cadmium mercury oxide (Cd₂HgO₃) (space group R-3m), (11-20) surface, slab thickness = 6.8 Å; HSE06; mean nearest-neighbor separation 2.082 Å; extent of the slab's atomic coordinates along the surface normal 5.623 Å; shortest nearest-neighbor distance 1.959 Å
Ru2Ir3Co2 (space group C2/m), (100) surface, 8.7 Å film; vdW-DF-cx (remark: doubtful: it includes the strain energy of another functional's geometry); surface energy γ 3.2 J/m²
calcium magnesium selenide (CaMg₅Se₆) (space group C2/m); HSE06; calculated direct gap E_g,dir 3.390 eV
Li8Pb3 (space group C2/m), (110) surface, 12.1 Å film; optB86b-vdW; electronic density of states near the Fermi level (within about 0.2 eV) 0.274 states/eV per atom
ordered Hf₀.₆Zr₀.₄C(110) surface (space group I4/mmm), slab thickness = 6.9 Å; SevenNet-0 (machine-learned potential); surface energy γ 1.8 J/m²
chalcopyrite ZnSiAs2 (space group I-42d), Ni substituting for Zn, 1 in 8; DSH (remark: doubtful); calculated widest band gap in the vicinity of the Fermi level 0.900 eV; calculated occupied-unoccupied gap 0.000 eV [lab value: undoped ZnSiAs2 (I-42d): band gap = 1.7 eV]
YSI (space group Pmmn), two-dimensional (2D) nanosheet, 1-layer; HISS; calculated bandgap 4.2 eV
Li2MnBr5 (space group Cm); r2SCAN+rVV10; largest local magnetic moment (spin contribution) 3.853 μB
VMnFeAl intermetallic (space group F-43m), (110) surface, slab thickness = 4.0 Å; vdW-DF2 (remark: doubtful); magnetic moment per atom 0.6 μ_B/atom
Zr₃AlCN (space group P-3m1); r2SCAN; electronic density of states near the Fermi level (within about 0.4 eV) 0.363 states/eV per atom
GdIrIn (space group P31m), Pt substituting for Ir (next to 6 Gd and 3 In), 1 in 9; HSE06; ΔE_sub -1.1 eV
tantalum vanadium tungsten carbide (Ta₄V₅WC₅) (space group P3m1), boron incorporated on the carbon sublattice (site 1 of 5), doped with 5% boron; HSEsol; electronic density of states near the Fermi level (within about 0.4 eV) 0.292 states/eV per atom
Fe₃CoPtNi intermetallic (space group P4mm); PET-OMat-S (machine-learned potential); bulk elastic modulus 185 GPa
IrGeP (space group Pmn2₁); HSE06; conduction-band effective mass 0.65 m0
Cu3AsSe4 (space group P-43m), P substituting for As, 1 in 8; r2SCAN; electronic density of states near the Fermi level (within about 0.4 eV) 0.401 states/eV per atom
hafnium tungsten titanium oxide (HfWTi₂O₈) (space group P-4m2), nitrogen incorporated on the oxygen sublattice (next to 1 Ti and 2 W), doped with 6.25% nitrogen; r2SCAN (remark: doubtful: the cells may differ in a second way, such as a distortion that only some of them made, so their differences needn't come from the stated change); electronic density of states near the Fermi level (within about 0.4 eV) 0.209 states/eV per atom